Relaxed structures from a DFT study of P on Si's site in Si3N4 (P63/m)

They can include metastable forms and reference structures, such as a clean host or a free molecule. Learned potentials proposed many of the starting structures, and made any amorphous part.

A periodic cell (N48PSi35, charge -5), relaxed in r2SCAN with forces of up to 0.21 eV/Å left:
84
Lattice="3.8028 -6.5866 5.8122 -7.6055 0 5.8122 -3.8028 -6.5866 -5.8122" pbc="T T T"
N -2.792 -8.609 -2.232
N -2.329 -4.581 -2.162
Si -4.002 -4.062 -2.19
N -6.273 -6.435 -2.126
N -8.98 -6.733 -0.75
Si -3.287 -9.318 -0.691
N -5.072 -8.576 -0.717
N -1.391 -6.726 -0.74
Si -6.185 -5.426 -0.719
Si -1.518 -5.015 -0.726
N -1.374 -1.969 -0.72
N -4.72 -4.52 -0.647
P -0.896 -10.185 -0.143
N -7.532 -8.672 0.618
N -0.112 -8.732 0.64
Si -5.911 -8.072 0.716
Si -8.933 -7.653 0.713
Si -1.426 -7.646 0.736
N -2.333 -4.534 0.745
Si -3.956 -3.923 0.742
N -3.816 -2.196 0.731
Si -2.214 -1.526 0.75
N -2.889 -8.53 0.819
N -6.157 -6.346 0.772
Si -9.168 -5.004 2.129
Si -2.387 -12.014 2.211
Si -5.357 -11.577 2.191
N -3.765 -10.928 2.164
N -5.138 -8.516 2.21
N -8.96 -6.734 2.17
N -1.447 -6.71 2.163
Si -6.18 -5.405 2.23
Si -1.487 -5.003 2.198
N -4.749 -4.42 2.195
N 0.101 -4.351 2.243
Si -7.401 -2.646 2.206
Si 0.269 -2.635 2.178
N -1.364 -1.991 2.183
Si -3.533 -9.191 2.251
N -7.526 -4.353 2.264
N -1.025 -11.178 2.365
Si 1.563 -5.408 2.431
N -7.54 -8.667 3.478
N -6.154 -11.116 3.618
Si -5.989 -8.065 3.639
Si -8.927 -7.698 3.61
Si -1.106 -7.607 3.647
N -2.368 -4.563 3.642
Si -3.96 -3.897 3.629
N -3.779 -2.189 3.605
N -6.566 -2.12 3.641
Si -5.14 -1.104 3.637
Si -7.835 -10.513 3.651
N -0.034 -8.963 3.67
N -2.715 -8.648 3.672
Si 1.485 -8.212 3.655
N 0.67 -6.681 3.678
N -6.117 -6.324 3.702
Si -2.155 -1.539 3.681
N -3.708 -10.927 5.045
Si 1.332 -5.588 5.039
Si -5.361 -11.557 5.116
Si -3.544 -9.205 5.073
N -5.159 -8.529 5.103
Si -1.552 -5.014 5.113
N -4.758 -4.372 5.069
N 0.046 -4.401 5.097
N -7.524 -4.347 5.147
Si -7.365 -2.62 5.098
N -1.491 -6.745 5.155
Si -6.143 -5.417 5.198
N -6.027 -11.102 6.537
Si -6.082 -8.161 6.548
N -2.387 -4.535 6.542
Si -3.955 -3.785 6.495
N -6.567 -2.072 6.522
N -2.785 -8.734 6.578
Si -1.388 -7.708 6.558
N 1.355 -6.425 6.574
N -6.104 -6.376 6.652
N -4.829 -4.137 7.835
N -5.195 -8.545 8.033
N -1.401 -6.747 7.998
N -5.016 -5.419 9.729

A periodic cell (N48PSi35, charge -3), relaxed in HSE06 with forces of up to 0.14 eV/Å left:
84
Lattice="3.8028 -6.5866 5.8122 -7.6055 0 5.8122 -3.8028 -6.5866 -5.8122" pbc="T T T"
P -3.667 -5.598 -4.538
N -2.797 -8.694 -2.201
N -6.277 -6.395 -2.182
N -2.368 -4.497 -2.112
N -1.2 -10.944 -0.878
Si -3.555 -9.274 -0.74
N -5.164 -8.543 -0.744
N -9 -6.789 -0.742
N -1.441 -6.756 -0.732
Si -6.224 -5.43 -0.741
Si -1.572 -5.039 -0.709
N -4.81 -4.431 -0.725
N -1.373 -1.924 -0.735
N -7.58 -8.781 0.679
N -2.821 -8.715 0.719
Si -5.998 -8.094 0.713
Si -1.335 -7.764 0.723
Si -8.942 -7.723 0.732
N -6.183 -6.371 0.718
N -2.418 -4.588 0.746
Si -4.017 -3.918 0.72
N -3.812 -2.201 0.716
Si -2.231 -1.485 0.707
N 0.018 -8.642 0.761
Si -2.473 -12.015 2.159
Si -5.421 -11.646 2.17
N -0.977 -11.173 2.22
N -3.831 -10.956 2.174
Si -3.594 -9.241 2.158
N -5.181 -8.535 2.177
N -8.792 -6.822 2.196
N -1.483 -6.765 2.186
Si -6.271 -5.43 2.186
Si 1.41 -5.402 2.183
Si -9.297 -5.125 2.191
Si -1.587 -5.054 2.191
N -7.633 -4.398 2.213
N -4.838 -4.418 2.167
N 0.003 -4.363 2.186
Si -7.42 -2.696 2.178
Si 0.217 -2.642 2.173
N -1.386 -1.947 2.161
N -6.241 -11.212 3.61
Si -0.197 -10.519 3.609
N -7.584 -8.786 3.632
N -2.777 -8.779 3.619
Si -6.017 -8.102 3.65
Si 1.563 -8.111 3.599
Si -1.385 -7.738 3.604
N -6.171 -6.367 3.646
N 1.313 -6.407 3.596
N -2.447 -4.594 3.629
Si -4.028 -3.9 3.607
N -6.587 -2.171 3.628
N -3.81 -2.191 3.596
Si -2.218 -1.515 3.627
Si -5.19 -1.148 3.624
Si -7.858 -10.501 3.698
N -0.027 -8.798 3.652
Si -8.942 -7.737 3.65
Si 1.361 -5.394 5.042
Si -5.393 -11.629 5.062
N -3.787 -10.97 5.061
Si -3.598 -9.255 5.08
N -5.149 -8.52 5.084
N -1.465 -6.8 5.072
Si -6.204 -5.412 5.098
Si -1.621 -5.069 5.077
N -7.584 -4.362 5.116
N -4.817 -4.373 5.059
N -0.065 -4.384 5.076
Si -7.395 -2.643 5.09
N -6.134 -11.161 6.493
N -2.778 -8.781 6.54
Si -6.07 -8.096 6.541
Si -1.387 -7.743 6.526
N 1.236 -6.378 6.518
N -6.094 -6.318 6.538
N -2.449 -4.628 6.527
Si -4.019 -3.901 6.528
N -6.558 -2.159 6.538
N -5.156 -8.519 7.989
N -1.434 -6.791 7.98
N -4.807 -4.371 7.966

A periodic cell (N48PSi35, charge -5), relaxed in HSE06:
84
Lattice="3.8028 -6.5866 5.8122 -7.6055 0 5.8122 -3.8028 -6.5866 -5.8122" pbc="T T T"
P -3.425 -6.233 -5.062
N -2.815 -8.681 -2.207
N -6.181 -6.403 -2.196
N -2.439 -4.58 -2.186
N -1.296 -10.82 -0.885
N -8.726 -6.763 -0.841
Si -6.194 -5.421 -0.762
Si -3.555 -9.28 -0.732
N -5.191 -8.571 -0.731
N -1.464 -6.781 -0.708
Si -1.62 -5.073 -0.743
N -4.782 -4.416 -0.7
N -1.394 -1.99 -0.728
N -7.673 -8.695 0.706
N -2.843 -8.701 0.726
Si -6.064 -8.098 0.721
Si -1.349 -7.784 0.739
Si -9.213 -7.527 0.731
N -6.14 -6.356 0.716
N -2.413 -4.597 0.737
Si -4.005 -3.909 0.723
N -3.809 -2.191 0.727
Si -2.223 -1.475 0.717
N 0.026 -8.624 0.77
Si -2.421 -11.963 2.176
Si -5.469 -11.64 2.179
N -3.892 -10.989 2.167
Si -3.575 -9.293 2.17
N -5.193 -8.56 2.173
N -1.48 -6.773 2.193
Si -6.236 -5.437 2.179
Si 1.428 -5.399 2.204
Si -9.168 -5.086 2.203
Si -1.588 -5.069 2.189
N -4.819 -4.41 2.172
N -0.002 -4.397 2.215
N -7.57 -4.347 2.212
Si 0.216 -2.675 2.171
Si -7.389 -2.643 2.192
N -1.395 -2.003 2.156
N -8.693 -6.753 2.297
N -1.3 -10.802 2.358
N -6.262 -11.206 3.644
Si -0.269 -10.483 3.564
N -2.84 -8.686 3.638
Si -6.007 -8.111 3.643
Si 1.564 -8.104 3.623
Si -1.4 -7.73 3.622
N 1.363 -6.396 3.621
N -2.454 -4.618 3.629
Si -4.021 -3.902 3.614
N -3.785 -2.211 3.563
Si -2.199 -1.518 3.626
Si -5.135 -1.142 3.616
Si -7.87 -10.485 3.725
N -7.579 -8.778 3.657
N -0.021 -8.757 3.69
Si -8.938 -7.734 3.658
N -6.118 -6.366 3.65
N -6.568 -2.15 3.651
N -3.755 -10.941 5.044
Si -5.346 -11.671 5.053
Si -3.598 -9.234 5.084
N -5.166 -8.534 5.103
N -1.465 -6.778 5.082
Si -6.2 -5.41 5.096
Si 1.37 -5.381 5.077
Si -1.644 -5.049 5.1
N -7.621 -4.408 5.061
N -4.832 -4.353 5.059
N -0.082 -4.388 5.088
Si -7.398 -2.685 5.091
N -6.092 -11.35 6.53
N -2.778 -8.747 6.542
Si -1.374 -7.725 6.525
N 1.229 -6.372 6.532
N -6.078 -6.307 6.547
N -2.505 -4.6 6.532
Si -4.072 -3.802 6.542
N -6.526 -2.371 6.532
Si -6.07 -8.084 6.551
N -5.155 -8.523 8.003
N -1.463 -6.79 7.968
N -4.804 -4.365 7.988

A periodic cell (N48PSi35, charge -4, net moment 1 μB), relaxed in HSE06 with forces of up to 0.14 eV/Å left:
84
Lattice="3.8028 -6.5866 5.8122 -7.6055 0 5.8122 -3.8028 -6.5866 -5.8122" pbc="T T T"
P -3.452 -6.141 -5.178
N -2.826 -8.678 -2.203
N -6.25 -6.406 -2.173
N -2.405 -4.577 -2.179
N -1.297 -10.815 -0.894
N -8.86 -6.763 -0.806
Si -6.189 -5.42 -0.751
Si -3.558 -9.284 -0.727
N -5.19 -8.564 -0.722
N -1.466 -6.782 -0.697
Si -1.604 -5.075 -0.73
N -4.775 -4.426 -0.707
N -1.387 -1.976 -0.728
N -7.683 -8.686 0.711
N -2.843 -8.708 0.734
Si -6.068 -8.093 0.721
Si -1.346 -7.79 0.745
N -6.16 -6.354 0.721
N -2.407 -4.59 0.738
Si -4 -3.908 0.72
N -3.811 -2.191 0.726
Si -2.23 -1.482 0.716
N 0.026 -8.637 0.768
Si -9.189 -7.564 0.765
Si -2.431 -11.979 2.181
Si -5.456 -11.628 2.174
N -3.87 -10.974 2.178
Si -3.603 -9.268 2.168
N -5.202 -8.549 2.174
N -1.48 -6.776 2.194
Si -6.215 -5.433 2.183
Si 1.429 -5.399 2.206
Si -9.127 -5.063 2.217
Si -1.59 -5.072 2.192
N -4.809 -4.411 2.17
N -0.003 -4.396 2.211
N -7.551 -4.346 2.204
Si 0.208 -2.68 2.179
Si -7.387 -2.636 2.185
N -1.386 -1.967 2.163
N -1.136 -11.003 2.298
N -8.771 -6.755 2.3
N -6.25 -11.182 3.64
Si -0.242 -10.514 3.558
N -7.588 -8.768 3.648
N -2.814 -8.724 3.627
Si -6.016 -8.106 3.646
Si 1.562 -8.11 3.616
Si -1.389 -7.738 3.617
N 1.358 -6.402 3.621
N -2.453 -4.609 3.63
Si -4.019 -3.896 3.616
N -6.575 -2.151 3.646
N -3.795 -2.2 3.577
Si -2.208 -1.514 3.638
Si -5.153 -1.14 3.618
Si -7.875 -10.475 3.716
N -0.02 -8.782 3.677
Si -8.954 -7.737 3.677
N -6.129 -6.363 3.65
Si -5.337 -11.632 5.046
N -3.753 -10.943 5.063
Si -3.592 -9.231 5.082
N -5.162 -8.533 5.096
N -1.465 -6.782 5.077
Si -6.195 -5.412 5.102
Si 1.367 -5.376 5.071
Si -1.645 -5.052 5.098
N -7.611 -4.405 5.07
N -4.829 -4.353 5.059
N -0.085 -4.391 5.093
Si -7.4 -2.69 5.088
N -6.102 -11.364 6.54
N -2.775 -8.742 6.538
Si -6.072 -8.085 6.548
Si -1.373 -7.719 6.526
N 1.247 -6.376 6.531
N -6.076 -6.31 6.55
N -2.498 -4.588 6.532
Si -4.068 -3.805 6.539
N -6.543 -2.337 6.534
N -5.157 -8.534 7.997
N -1.458 -6.78 7.974
N -4.804 -4.36 7.982

A periodic cell (N48PSi35, charge -3), relaxed in DD-RSH-CAM with forces of up to 0.12 eV/Å left:
84
Lattice="3.8028 -6.5866 5.8122 -7.6055 0 5.8122 -3.8028 -6.5866 -5.8122" pbc="T T T"
P -3.663 -5.577 -4.529
N -2.802 -8.699 -2.201
N -6.276 -6.392 -2.178
N -2.365 -4.503 -2.111
N -1.202 -10.951 -0.897
Si -3.562 -9.273 -0.739
N -5.17 -8.54 -0.742
N -8.999 -6.797 -0.742
N -1.443 -6.759 -0.736
Si -6.221 -5.426 -0.739
Si -1.571 -5.042 -0.709
N -4.807 -4.428 -0.719
N -1.378 -1.924 -0.735
N -7.58 -8.783 0.68
N -2.824 -8.718 0.719
Si -6.002 -8.09 0.714
Si -1.341 -7.759 0.723
Si -8.946 -7.731 0.732
N -6.184 -6.367 0.719
N -2.414 -4.591 0.746
Si -4.01 -3.916 0.723
N -3.812 -2.199 0.718
Si -2.232 -1.481 0.707
N 0.019 -8.618 0.759
Si -2.472 -12.014 2.163
Si -5.418 -11.651 2.171
N -0.978 -11.174 2.233
N -3.83 -10.957 2.174
Si -3.6 -9.242 2.158
N -5.184 -8.533 2.177
N -8.797 -6.831 2.195
N -1.485 -6.766 2.189
Si -6.264 -5.425 2.187
Si 1.411 -5.398 2.18
Si -9.287 -5.131 2.196
Si -1.586 -5.057 2.192
N -7.627 -4.397 2.213
N -4.831 -4.414 2.169
N 0.001 -4.362 2.185
Si -7.425 -2.694 2.177
Si 0.211 -2.642 2.173
N -1.391 -1.943 2.163
N -6.236 -11.216 3.611
Si -0.192 -10.52 3.616
N -7.585 -8.787 3.63
N -2.783 -8.779 3.619
Si -6.021 -8.099 3.648
Si 1.56 -8.108 3.598
Si -8.946 -7.743 3.649
Si -1.388 -7.742 3.606
N -6.172 -6.363 3.645
N 1.313 -6.405 3.59
N -2.443 -4.597 3.631
Si -4.021 -3.9 3.609
N -6.593 -2.173 3.628
N -3.81 -2.191 3.598
Si -2.221 -1.511 3.629
Si -5.193 -1.154 3.624
Si -7.853 -10.504 3.69
N -0.028 -8.798 3.652
Si 1.36 -5.395 5.036
Si -5.387 -11.638 5.061
N -3.786 -10.97 5.061
Si -3.604 -9.254 5.079
N -5.153 -8.517 5.081
N -1.463 -6.804 5.073
Si -6.201 -5.405 5.095
Si -1.616 -5.073 5.078
N -7.585 -4.362 5.114
N -4.811 -4.372 5.059
N -0.063 -4.384 5.076
Si -7.401 -2.643 5.089
N -6.118 -11.176 6.495
N -2.783 -8.781 6.538
Si -6.069 -8.084 6.539
Si -1.391 -7.747 6.527
N 1.243 -6.373 6.518
N -6.097 -6.309 6.534
N -2.444 -4.631 6.527
Si -4.011 -3.903 6.526
N -6.565 -2.161 6.538
N -5.16 -8.518 7.988
N -1.433 -6.796 7.98
N -4.804 -4.372 7.96

A periodic cell (N48PSi35, charge -4, net moment 1 μB), relaxed in DD-RSH-CAM:
84
Lattice="3.8028 -6.5866 5.8122 -7.6055 0 5.8122 -3.8028 -6.5866 -5.8122" pbc="T T T"
P -3.431 -6.142 -5.188
N -2.829 -8.687 -2.2
N -6.254 -6.403 -2.166
N -2.402 -4.58 -2.182
N -1.3 -10.836 -0.925
N -8.863 -6.773 -0.812
Si -3.572 -9.279 -0.725
N -5.2 -8.558 -0.726
N -1.472 -6.781 -0.703
Si -6.185 -5.416 -0.747
Si -1.606 -5.076 -0.73
N -4.773 -4.425 -0.701
N -1.388 -1.972 -0.727
N -7.676 -8.697 0.711
N -2.838 -8.714 0.73
Si -6.069 -8.088 0.722
Si -1.351 -7.778 0.744
N -6.164 -6.35 0.726
N -2.404 -4.591 0.741
Si -3.994 -3.91 0.721
N -3.813 -2.192 0.728
Si -2.236 -1.478 0.716
N 0.028 -8.602 0.766
Si -9.187 -7.572 0.762
Si -2.436 -11.977 2.188
Si -5.451 -11.633 2.179
N -3.872 -10.97 2.177
Si -3.61 -9.263 2.163
N -5.209 -8.542 2.177
N -1.486 -6.778 2.201
Si -6.204 -5.424 2.183
Si 1.43 -5.397 2.2
Si -9.116 -5.069 2.22
Si -1.587 -5.076 2.193
N -4.799 -4.406 2.173
N -0.003 -4.396 2.211
N -7.547 -4.346 2.207
Si 0.203 -2.682 2.18
Si -7.392 -2.635 2.188
N -1.388 -1.962 2.161
N -1.154 -11 2.333
N -8.786 -6.762 2.301
N -6.245 -11.183 3.643
Si -0.239 -10.511 3.569
N -7.589 -8.767 3.649
N -2.822 -8.723 3.625
Si -6.02 -8.1 3.65
Si 1.558 -8.106 3.618
Si -1.395 -7.742 3.621
N -6.136 -6.357 3.648
N 1.352 -6.4 3.614
N -2.445 -4.61 3.63
Si -4.011 -3.899 3.619
N -6.579 -2.155 3.649
N -3.796 -2.203 3.578
Si -2.214 -1.509 3.633
Si -5.156 -1.147 3.614
Si -7.871 -10.476 3.704
N -0.022 -8.779 3.676
Si -8.958 -7.742 3.676
Si -5.321 -11.642 5.04
N -3.748 -10.937 5.059
Si -3.597 -9.226 5.08
N -5.165 -8.529 5.098
N -1.462 -6.786 5.081
Si -6.191 -5.404 5.099
Si 1.36 -5.379 5.065
Si -1.639 -5.056 5.098
N -7.613 -4.409 5.07
N -4.822 -4.351 5.059
N -0.084 -4.388 5.093
Si -7.405 -2.694 5.09
N -6.078 -11.385 6.536
N -2.782 -8.745 6.54
Si -6.068 -8.071 6.549
Si -1.38 -7.727 6.526
N 1.257 -6.371 6.533
N -6.074 -6.301 6.544
N -2.486 -4.595 6.534
Si -4.057 -3.815 6.539
N -6.55 -2.338 6.536
N -5.16 -8.531 7.999
N -1.455 -6.785 7.971
N -4.801 -4.363 7.976

A periodic cell (N48PSi35, charge -5), relaxed in DD-RSH-CAM:
84
Lattice="3.8028 -6.5866 5.8122 -7.6055 0 5.8122 -3.8028 -6.5866 -5.8122" pbc="T T T"
P -3.407 -6.228 -5.063
N -2.82 -8.688 -2.204
N -6.19 -6.401 -2.19
N -2.432 -4.582 -2.186
N -1.296 -10.837 -0.914
N -8.733 -6.772 -0.846
Si -6.19 -5.416 -0.759
Si -3.567 -9.278 -0.73
N -5.196 -8.564 -0.732
N -1.47 -6.782 -0.711
Si -1.618 -5.075 -0.742
N -4.778 -4.417 -0.692
N -1.399 -1.985 -0.729
N -7.668 -8.703 0.706
N -2.841 -8.708 0.725
Si -6.067 -8.092 0.721
Si -1.355 -7.776 0.739
Si -9.212 -7.534 0.731
N -6.147 -6.351 0.718
N -2.41 -4.599 0.739
Si -3.999 -3.91 0.726
N -3.81 -2.191 0.728
Si -2.227 -1.47 0.718
N 0.028 -8.592 0.769
Si -2.425 -11.962 2.182
Si -5.462 -11.645 2.179
N -3.892 -10.986 2.166
Si -3.585 -9.289 2.168
N -5.198 -8.551 2.175
N -1.487 -6.775 2.198
Si -6.228 -5.43 2.179
Si 1.43 -5.393 2.201
Si -9.157 -5.093 2.206
Si -1.586 -5.072 2.19
N -4.81 -4.409 2.175
N -0.003 -4.396 2.214
N -7.565 -4.348 2.215
Si 0.209 -2.674 2.172
Si -7.394 -2.643 2.193
N -1.399 -1.998 2.158
N -8.702 -6.762 2.301
N -1.302 -10.816 2.386
N -6.254 -11.207 3.642
Si -0.264 -10.485 3.573
N -2.844 -8.689 3.636
Si -6.012 -8.104 3.645
Si 1.559 -8.101 3.622
Si -1.404 -7.736 3.623
N 1.355 -6.395 3.615
N -2.448 -4.618 3.631
Si -4.014 -3.903 3.616
N -3.787 -2.213 3.565
Si -2.206 -1.513 3.625
Si -5.138 -1.148 3.614
Si -7.865 -10.486 3.714
N -7.58 -8.778 3.658
N -0.023 -8.759 3.687
Si -8.943 -7.74 3.66
N -6.124 -6.359 3.65
N -6.573 -2.153 3.651
Si -5.337 -11.68 5.048
N -3.752 -10.94 5.041
Si -3.604 -9.234 5.081
N -5.168 -8.527 5.103
N -1.463 -6.784 5.084
Si -6.197 -5.402 5.095
Si 1.367 -5.381 5.071
Si -1.639 -5.055 5.1
N -7.621 -4.407 5.062
N -4.825 -4.352 5.058
N -0.083 -4.387 5.088
Si -7.405 -2.684 5.092
N -6.064 -11.367 6.529
N -2.785 -8.749 6.541
Si -1.38 -7.732 6.525
N 1.238 -6.366 6.532
N -6.077 -6.296 6.544
N -2.496 -4.606 6.532
Si -4.062 -3.809 6.539
N -6.537 -2.367 6.533
Si -6.066 -8.07 6.551
N -5.158 -8.52 8.003
N -1.459 -6.795 7.966
N -4.799 -4.365 7.98
